Computed values

Within optB88-vdW, Zr2Ni in I4/mcm (at 6 GPa) is found to have a volume of 17 Å³ per atom. In experiments on Zr2Ni (I4/mcm) at ambient pressure, the volume is 18.47 Å³/atom (diffraction).